Q: What does DFT-PBEsol give for TbYNi4 (space group F-43m)?
A: The lattice constant a is 7.050 Å, the density is 9.147 g/cm³, the mean distance to the nearest neighbour is 2.633 Å, the shortest distance from Tb to its first shell of neighbours is 2.922 Å and the longest distance from Tb to its first shell of neighbours is 3.053 Å.

Q: What does DFT-PBE give for LaNbO4 (space group I41/a) (+2% biaxial strain in the (001) plane)?
A: The lattice constant a is 5.538 Å, the lattice constant c is 11.52 Å, the density is 5.560 g/cm³, the mean distance to the nearest neighbour is 1.986 Å, the shortest distance from O to its first shell of neighbours is 1.881 Å and the longest distance from O to its first shell of neighbours is 1.881 Å.
Experiment gives unstrained LaNbO4 (monoclinic, C2/c) a density of 5.906 g/cm³ (powder, X-ray density, XRD unit cell).

Task: estimate the DFT-PBEsol result for LiI (space group P63mc).
Answer: lattice constant a 4.496 Å, lattice constant c 7.266 Å, density 3.495 g/cm³ and mean distance to the nearest neighbour 2.743 Å
When LiI (P63mc) is measured, a = 4.514, c = 7.311 Å (film, X-ray diffraction). When LiI (cubic, Fm-3m) is measured, the density is 4.08 g/cm³.

Task: estimate the DFT-PBEsol result for Ge2Si2C (space group R3m) (-3% biaxial strain in the (0001) plane).
Answer: lattice constant a 3.489 Å, lattice constant c 46.16 Å, density 4.371 g/cm³, mean distance to the nearest neighbour 2.101 Å, shortest distance from Si to its first shell of neighbours 1.895 Å and longest distance from Si to its first shell of neighbours 2.338 Å

Task: estimate the DFT-PBE result for YHfCoNi (space group Pmc21) (+0.8% uniaxial strain along [100]).
Answer: lattice constant a 4.258 Å, lattice constant b 5.125 Å, lattice constant c 6.540 Å, density 8.959 g/cm³, mean distance to the nearest neighbour 2.619 Å and shortest distance from Ni to its first shell of neighbours 2.579 Å

Q: What does r2SCAN+D3(BJ) give for phosphorus triiodide (space group P63, hexagonal)?
A: The lattice constant a is 7.102 Å, the lattice constant c is 7.386 Å, the density is 4.237 g/cm³ and the mean distance to the nearest neighbour is 2.474 Å.
When it is measured, a = 7.11, c = 7.273 Å (hexagonal, single crystal) and the density is 4.18 g/cm³ (hexagonal, X-ray density).

Q: What does DFT-PBEsol give for SrTi2B2O7 (space group R32, rhombohedral) ([11-20] axis strained uniaxially by -1.5%)?
A: The lattice constant a is 5.108 Å, the lattice constant c is 25.09 Å, the density is 2.817 g/cm³, the mean distance to the nearest neighbour is 1.584 Å, the shortest distance from Ti to its first shell of neighbours is 1.813 Å and the longest distance from Ti to its first shell of neighbours is 1.949 Å.

Task: estimate the DFT-PBE result for MgZn5O6 (space group Cm, monoclinic) ([100] axis strained uniaxially by +2.4%).
Answer: lattice constant a 17.44 Å, lattice constant b 3.256 Å, lattice constant c 5.235 Å, density 4.994 g/cm³, mean distance to the nearest neighbour 2.001 Å and shortest distance from Mg to its first shell of neighbours 1.984 Å

Q: What does DFT-PBE give for CaTi2O5 (space group Pmmn, orthorhombic)?
A: The lattice constant a is 3.615 Å, the lattice constant b is 11.77 Å, the lattice constant c is 5.047 Å, the density is 3.339 g/cm³, the mean distance to the nearest neighbour is 1.893 Å and the shortest distance from Ti to its first shell of neighbours is 1.721 Å.

Q: What does DFT-PBE give for Na2TaNbN4 (space group C2/m, monoclinic)?
A: The lattice constant a is 11.54 Å, the lattice constant b is 3.136 Å, the lattice constant c is 5.432 Å, the density is 6.432 g/cm³, the mean distance to the nearest neighbour is 2.216 Å and the β of the conventional cell is 99.02 °.

Q: What does DFT-PBEsol give for Mn3Ni2AgP3 (space group Amm2, orthorhombic) (biaxially strained by +0.8% in the (001) plane)?
A: The lattice constant a is 3.453 Å, the lattice constant b is 10.09 Å, the lattice constant c is 6.231 Å, the density is 7.389 g/cm³, the mean distance to the nearest neighbour is 2.258 Å and the shortest distance from Ag to its first shell of neighbours is 2.394 Å.

Q: What does DFT-r2SCAN give for CdHg2Zn2S5 (space group Imm2) (-0.75% biaxial strain in the (010) plane)?
A: The lattice constant a is 3.972 Å, the lattice constant b is 20.49 Å, the lattice constant c is 5.631 Å, the density is 5.832 g/cm³, the mean distance to the nearest neighbour is 2.410 Å and the shortest distance from Hg to its first shell of neighbours is 2.543 Å.

Q: What does DFT-PBEsol give for ZrNb2MoN4 (space group P-3m1, trigonal) (biaxially strained by +2% in the (11-20) plane)?
A: The lattice constant a is 2.961 Å, the lattice constant c is 11.82 Å, the density is 8.072 g/cm³, the mean distance to the nearest neighbour is 2.214 Å, the shortest distance from Zr to its first shell of neighbours is 2.336 Å and the longest distance from Zr to its first shell of neighbours is 2.347 Å.

Task: estimate the DFT-PBE result for PbTiO3 (space group Amm2).
Answer: lattice constant a 3.913 Å, lattice constant b 5.694 Å, lattice constant c 5.852 Å, density 7.719 g/cm³ and mean distance to the nearest neighbour 1.986 Å
In the lab, PbTiO3 (macedonite, tetragonal perovskite, P4mm) shows a density of 7.82 g/cm³.

Task: estimate the DFT-PBEsol result for HfZrN2 (space group P4/mmm, tetragonal) (biaxially strained by -2% in the (001) plane).
Answer: lattice constant a 3.135 Å, lattice constant c 4.559 Å, density 11.04 g/cm³, mean distance to the nearest neighbour 2.217 Å, shortest distance from Hf to its first shell of neighbours 2.217 Å and longest distance from Hf to its first shell of neighbours 2.279 Å

Q: What does DFT-PBEsol give for trigonal tellurium (space group P3121, trigonal) ([11-20] axis strained uniaxially by -2.25%)?
A: The lattice constant a is 4.307 Å, the lattice constant c is 6.002 Å, the density is 6.689 g/cm³, the mean distance to the nearest neighbour is 2.913 Å, the shortest distance from Te to its first shell of neighbours is 2.911 Å and the longest distance from Te to its first shell of neighbours is 2.918 Å.
As measured, unstrained Te (hexagonal (A8), P3121) has a = 4.457, c = 5.929 Å (293 K). As measured, unstrained Te (trigonal, P3121) has a density of 6.2 g/cm³.

Task: estimate the DFT-r2SCAN result for Cu3GaN (space group Pm-3m, cubic) (at 7.5 GPa).
Answer: lattice constant a 3.873 Å, density 7.841 g/cm³, mean distance to the nearest neighbour 2.097 Å, shortest distance from N to its first shell of neighbours 1.937 Å, longest distance from N to its first shell of neighbours 1.937 Å and change in volume -4.863 %

Q: What does DFT-PBEsol give for rutile hafnium oxide ([110] axis strained uniaxially by +1%)?
A: The lattice constant a is 4.836 Å, the lattice constant c is 3.188 Å, the density is 9.376 g/cm³, the mean distance to the nearest neighbour is 2.078 Å, the shortest distance from Hf to its first shell of neighbours is 2.074 Å and the longest distance from Hf to its first shell of neighbours is 2.094 Å.
Measurements on unstrained HfO2 (tetragonal, P42/nmc) find a density of 10.01 g/cm³ (high-temperature phase).

Q: What does DFT-PBEsol give for Ge3C (space group P3m1, trigonal)?
A: The lattice constant a is 3.598 Å, the lattice constant c is 12.16 Å, the density is 5.599 g/cm³, the mean distance to the nearest neighbour is 2.117 Å, the shortest distance from Ge to its first shell of neighbours is 1.981 Å and the longest distance from Ge to its first shell of neighbours is 2.455 Å.

Task: estimate the DFT-PBE result for La2PdZn (space group P4/mmm, tetragonal).
Answer: lattice constant a 3.758 Å, lattice constant c 7.312 Å, density 7.229 g/cm³ and mean distance to the nearest neighbour 3.210 Å

Q: What does DFT-PBEsol give for lonsdaleite silicon (biaxially strained by -0.75% in the (0001) plane)?
A: The lattice constant a is 3.797 Å, the lattice constant c is 6.344 Å, the density is 2.355 g/cm³, the mean distance to the nearest neighbour is 2.337 Å, the shortest distance from Si to its first shell of neighbours is 2.337 Å and the longest distance from Si to its first shell of neighbours is 2.363 Å.
In experiments on unstrained Si (Si(IV), hexagonal hP4, P63/mmc), a = 3.8, c = 6.28 Å (293 K, metastable phase). In experiments on unstrained Si (α), the density is 2.33 g/cm³ (298 K).

Q: What does DFT (LDA) give for Ba2ScGaO4F2 (space group I4/mmm, tetragonal)?
A: The lattice constant a is 5.636 Å, the lattice constant c is 8.218 Å, the density is 6.250 g/cm³, the mean distance to the nearest neighbour is 2.147 Å, the shortest distance from F to its first shell of neighbours is 2.048 Å and the longest distance from F to its first shell of neighbours is 2.061 Å.

Q: What does PBE+U give for PrYCr2O6 (space group Imm2, orthorhombic)?
A: The lattice constant a is 5.474 Å, the lattice constant b is 7.813 Å and the lattice constant c is 5.508 Å.

Q: What does PBE+D3(BJ) give for InVP2I2 (space group P-6m2, hexagonal) (biaxially strained by -0.5% in the (0001) plane)?
A: The lattice constant a is 3.745 Å, the lattice constant c is 12.31 Å, the density is 5.347 g/cm³, the mean distance to the nearest neighbour is 2.669 Å, the shortest distance from V to its first shell of neighbours is 2.427 Å and the longest distance from V to its first shell of neighbours is 2.427 Å.

Q: What does DFT-PBE give for CdZn7Te8 (space group R3m, rhombohedral) (biaxially strained by +2% in the (0001) plane)?
A: The lattice constant a is 4.495 Å, the lattice constant c is 85.57 Å, the density is 5.294 g/cm³, the mean distance to the nearest neighbour is 2.689 Å, the shortest distance from Te to its first shell of neighbours is 2.671 Å and the longest distance from Te to its first shell of neighbours is 2.851 Å.

Task: estimate the DFT-PBEsol result for CsCl-type CaPd (space group Pm-3m, cubic).
Answer: lattice constant a 3.477 Å, density 5.790 g/cm³ and mean distance to the nearest neighbour 3.011 Å
In experiments on CaPd (Pm-3m), a = 3.518 Å (cP2).

Task: estimate the DFT-PBEsol result for Ta3VSe10 (space group Pm, monoclinic) (at 5 GPa).
Answer: lattice constant a 4.965 Å, lattice constant b 4.822 Å, lattice constant c 14.29 Å, density 6.847 g/cm³, mean distance to the nearest neighbour 2.406 Å and mean distance from the Se site to its first shell of neighbours 2.486 Å

Q: What does DFT-PBEsol give for thortveitite (Sc2Si2O7) (space group C2/m)?
A: The lattice constant a is 6.486 Å, the lattice constant b is 8.502 Å, the lattice constant c is 4.702 Å, the density is 3.387 g/cm³, the mean distance to the nearest neighbour is 1.715 Å and the β of the conventional cell is 102.6 °.
In the lab, Sc2Si2O7 (C2/m) shows a = 6.503, b = 8.498, c = 4.682 Å (structure refinement, on the paper's own axes) and a density of 3.3 g/cm³ (thortveitite).

Task: estimate the DFT-PBE result for berlinite AlPO4 (space group P3221) (at 10 GPa).
Answer: lattice constant a 4.652 Å, lattice constant c 10.70 Å, density 3.030 g/cm³, mean distance to the nearest neighbour 1.577 Å, shortest distance from O to its first shell of neighbours 1.543 Å and longest distance from O to its first shell of neighbours 1.546 Å
When AlPO4 (berlinite (trigonal), P3121) at ambient pressure is measured, the density is 2.62 g/cm³ (from lattice parameters). When AlPO4 (quartz type, P3121) at ambient pressure is measured, a = 4.975 Å.

Task: estimate the DFT-PBEsol result for Zn2STe (space group P3m1, trigonal) (biaxially strained by -0.75% in the (11-20) plane).
Answer: lattice constant a 4.022 Å, lattice constant c 6.596 Å, density 5.184 g/cm³, mean distance to the nearest neighbour 2.392 Å, shortest distance from Zn to its first shell of neighbours 2.305 Å and longest distance from Zn to its first shell of neighbours 2.616 Å

Q: What does DFT-PBEsol give for Hf2ZrTiO8 (space group Pm, monoclinic) (biaxially strained by -0.8% in the (001) plane)?
A: The lattice constant a is 5.281 Å, the lattice constant b is 3.366 Å, the lattice constant c is 7.615 Å, the density is 7.899 g/cm³, the mean distance to the nearest neighbour is 2.020 Å and the shortest distance from O to its first shell of neighbours is 1.951 Å.

Task: estimate the PBE+D3(BJ) result for Zr2TiSnTe8 (space group P2/m, monoclinic).
Answer: lattice constant a 6.398 Å, lattice constant b 7.926 Å, lattice constant c 6.792 Å, density 6.605 g/cm³, mean distance to the nearest neighbour 2.818 Å and β of the conventional cell 90.83 °